C₃H₅Sb₃O₈ (space group Cmc2₁) / HSE06+D3(BJ) / calculated bandgap: 0.00 eV
La4Ni3O8 (space group I4/mmm), at 6 GPa / r²SCAN / length of lattice vector a: 3.894 angstrom / c: 25.81 angstrom / crystal density: 7.296 g/cm^3 / mean NN distance: 2.122 angstrom / shortest Ni nearest-neighbour distance: 1.947 angstrom / maximum distance from Ni to its first-shell neighbors: 1.948 angstrom [experimental value: La4Ni3O8 (I4/mmm) at ambient pressure: a = 3.97, c = 26.092 Å (single crystal, 295 K, synchrotron single-crystal XRD)]
InCu₂Sb (space group P4/mmm) / PET-OMAD-S (machine-learned potential) / V/N: 19.0 Å^3/atom
C₁₁H₇N (space group P2₁), under biaxial strain of +2.25% in the (001) plane / r2SCAN+D3(BJ) / maximum distance from H to its first-shell neighbors: 1.085 angstrom
NaCaScF6 (space group P3) / PET-MAD-S 1.6 (machine-learned potential) / E_f: -3.99 eV per atom
CsPbCl₃ (space group Pm3̄m), fixed CsPbBr₃ cell / r²SCAN / hole effective mass (harmonic mean over directions): 0.302 m0
Sr₂CoPt₃Si₄ (space group P4̄m2) / r²SCAN / V/N: 17.9 Å^3/atom
VTi5Al2 (space group R-3m) / HISS / magnetization M: 0.54 μB per atom
Y2SO6 (space group I-42m) / evGW@r2SCAN / calculated minimum direct energy gap: 8.586 eV
LuCo5 (space group P6/mmm) / PBEsol / V/N: 12.8 Å^3/atom
Cr2MoVN4 (space group P-6m2), P-6m2 order with 18% unlike pairs / HSE06 / calculated bandgap: 0.00 eV
CaCoSn (space group P4/nmm) / PET-OMat-S (machine-learned potential) / E_f: -0.31 eV per atom
LiLuF₄ (space group I4₁/a) / mBEEF / E_f: -3.98 eV per atom
Ag₅PdAl (space group P1), at 16 gigapascals / HSE06 / density of states N(E) averaged over approximately E_F ± 0.2 eV: 0.211 states/eV per atom
Mg₃BN₃ (space group P4/mmm), +1.5% biaxial strain parallel to (100), zero out-of-plane strain / HSE06 / calculated bandgap: 1.32 eV
C₁₀H₁₀Cl₂CdN₆O₂ (space group P1̄), at 1 gigapascals / PET-OMat-S+D3(BJ) (machine-learned potential) / lowest Γ-point phonon frequency excluding acoustic modes (imaginary reported as negative): 35.43 cm^-1